{"formula": "SnPb4Se2Te3", "sg": "R3m", "case": "-1.5% equibiaxial strain in (0001)", "xc": "DFT (PBEsol)", "lowest zone-center optical phonon frequency (negative if imaginary) [cm^-1]": 33.55}
{"formula": "PbSn4SeTe4", "sg": "I4mm", "case": "+2% biaxial strain in the (100) plane", "xc": "DFT (PBEsol)", "energy difference ΔE with respect to the unstrained lattice [meV per atom]": 5.641, "average in-plane stress (tensile positive) [GPa]": 1.325}
{"formula": "Mg4LaCaAs4", "sg": "C2/m", "xc": "DFT (PBEsol)", "electronic density of states near the Fermi level (within about 0.4 eV) [states/eV per atom]": 0.266, "enthalpy of mixing ΔH_mix from the P-3m1 end members CaMg2As2 and LaMg2As2 [meV per atom]": 13.76}
{"formula": "Ca4AsPO", "sg": "I4mm", "xc": "DFT (PBEsol)", "volume [A^3/atom]": 21.6}
{"formula": "Ga2PdRhTi2", "sg": "P-6m2", "xc": "SCAN", "ΔHf [eV atom⁻¹]": -0.81}
{"formula": "GaSc6N7", "sg": "I4/mmm", "xc": "PET-OMAD-S (machine-learned potential)", "volume [A^3/atom]": 10.9}
{"formula": "LiSb3O4F2", "sg": "Amm2", "xc": "AK13", "electron effective mass [m₀]": 0.53}
{"formula": "V2BiYO8", "sg": "I-4m2", "xc": "r2SCAN meta-GGA", "ε(0)": 22.4}
{"formula": "RbNaO", "sg": "R-3m", "xc": "DFT (PBEsol)", "remark": "doubtful: it relaxed to a cell whose proportions differ from the given one's by over 8%; without LO-TO splitting", "highest Γ-point phonon frequency [cm^-1]": 342}
{"formula": "zincblende MgTe", "case": "+0.8% equibiaxial strain in (001)", "xc": "DFT-LDA", "energy difference ΔE with respect to the unstrained lattice [meV per atom]": 0.414, "average in-plane stress (tensile positive) [GPa]": 0.271}
{"formula": "Al2ZrO5", "sg": "Cmcm", "xc": "HSE06 hybrid DFT", "calculated energy band gap [eV]": 6.46}
{"formula": "Ta4CN3", "sg": "Pm", "xc": "TM", "volume [A^3/atom]": 11.8}
{"formula": "Ga3InP2As2", "sg": "Pm", "case": "at the lattice parameters of InGa3P2Sb2", "xc": "r2SCAN meta-GGA", "remark": "doubtful: the gap is so narrow that the bands may be crossed or inverted", "calculated energy band gap [eV]": 0.10}
{"formula": "Al3FeTiZr", "sg": "R3m", "xc": "EAM (force field)", "remark": "doubtful: it relaxed to a cell whose proportions differ from the given one's by over 8%", "volume [A^3/atom]": 16.4}
{"formula": "W2V5Ta", "sg": "I4/mmm", "xc": "DFT (PBEsol)", "intrinsic resistivity at 300 K [micro-ohm cm]": 14.8}
{"formula": "RhV", "sg": "P2/m", "case": "+1% equibiaxial strain in (001)", "lab value": "unstrained RhV (P4/mmm): volume 13.58 Å³/atom (diffraction)", "xc": "DFT-LDA", "volume [A^3/atom]": 13.1}